{"formula": "dibarium nitride (Ba2N)", "sg": "R-3m", "xc": "PET-MAD-S 1.6 (machine-learned potential)", "atomic volume [Å3/atom]": 34.1, "experiment": "volume 35.03 Å³/atom (293 K, diffraction)"}
{"formula": "Pb3ZrHf2O9", "sg": "P4/mmm", "xc": "PET-MAD-S 1.6 (machine-learned potential)", "atomic volume [Å3/atom]": 14.2}